Calculated properties

hybrid DFT (HSE06) run on MgTe (space group Fm-3m) finished: computed energy gap = 1.08 eV [observed: MgTe (phase not stated): band gap = 3.5 eV (approximate)]
WC run on BaAg2In2 (space group P4/nmm), (100) slab, 4.8 Å film finished: computed energy gap = 0.00 eV
r2SCAN-L run on Mn2VCr3W2O16 (space group Imm2) (remark: not the ground state) finished: computed energy gap = 0.00 eV
HSEsol run on Hf4Se (space group I-42d) finished: computed energy gap = 0.00 eV
hybrid DFT (HSE06) run on VNbO4 (space group P2/c), (001) slab, 5.0 Å film finished: computed energy gap = 2.26 eV
hybrid DFT (HSE06) run on BaSr3Sb4H4 (space group P1) finished: computed energy gap = 0.40 eV
HISS run on InGa4P4Sb (space group Imm2), (100) surface, 6.0 Å film finished: computed energy gap = 1.25 eV
HSE12 run on Ge3C, (11-20) film, about 7 Å thick ({110} on the underlying cubic axes), with Sn for the outermost Ge finished: computed energy gap = 0.00 eV
DFT (r2SCAN) run on Ti5MoCu2 (space group I4/mmm), (100) slab, 11.1 Å film finished: computed energy gap = 0.00 eV
HSE12+SOC run on In3Al2P5 (space group C2/m), (010) slab, 3.7 Å film finished: computed energy gap = 0.91 eV [observed: In3Al2P5 (alloy, P63mc): band gap = 2.23 eV (nanostructure, 300 K, photoluminescence)]
hybrid DFT (HSE06) run on RbKCu2H4 (space group F-43m) (remark: doubtful: the cell's symmetry or starting geometry may have kept it from a lower structure) finished: computed energy gap = 3.50 eV
DFT-PBEsol run on BaNiIrAs2 (space group F222) finished: computed energy gap = 0.00 eV
DFT-PBEsol run on NpCuPO (space group P4/nmm), (100) slab, 5.6 Å film finished: computed energy gap = 0.00 eV
SCAN+rVV10 run on BaCa3Pd (space group I4mm) finished: computed energy gap = 0.00 eV
optB88-vdW run on NbSn2S4Se2 (space group C2/m), sheet, 1 layer finished: computed energy gap = 0.00 eV
hybrid DFT (HSE06) run on Hf4ZrC5 (space group I4/m) finished: computed energy gap = 0.00 eV
HISS run on Zr4NiCu (space group I422) finished: computed energy gap = 0.00 eV
hybrid DFT (HSE06) run on RuCo2Ag (space group P3m1), (11-20) slab, 3.9 Å film finished: computed energy gap = 0.00 eV
hybrid DFT (HSE06) run on BaLa2Se3 (space group P-3m1), (10-10) surface, 15.0 Å film finished: computed energy gap = 0.00 eV
hybrid DFT (HSE06) run on Ni3PtTiSi3 (space group Cmm2) finished: computed energy gap = 0.00 eV
r2SCAN+SOC run on Y5IrZn4 (space group P4/mmm), (110) slab, 9.9 Å film finished: computed energy gap = 0.00 eV
HSEsol run on WMoSi2 (space group P4mm), (110) surface, 11.2 Å film finished: computed energy gap = 0.00 eV
DFT-PBEsol run on Fe2Co2Ni (space group R3m), (11-20) slab, 7.4 Å film finished: computed energy gap = 0.00 eV
HSE03 run on Sc2Zr3Zn2 (space group R3m), (11-20) surface, 9.5 Å film finished: computed energy gap = 0.00 eV